manganese cordierite Mn2Al4Si5O18: theory against experiment

Volume
- calculated, r2SCAN+U: 13.85 Å³/atom
- lab: 13.19 Å³/atom (diffraction)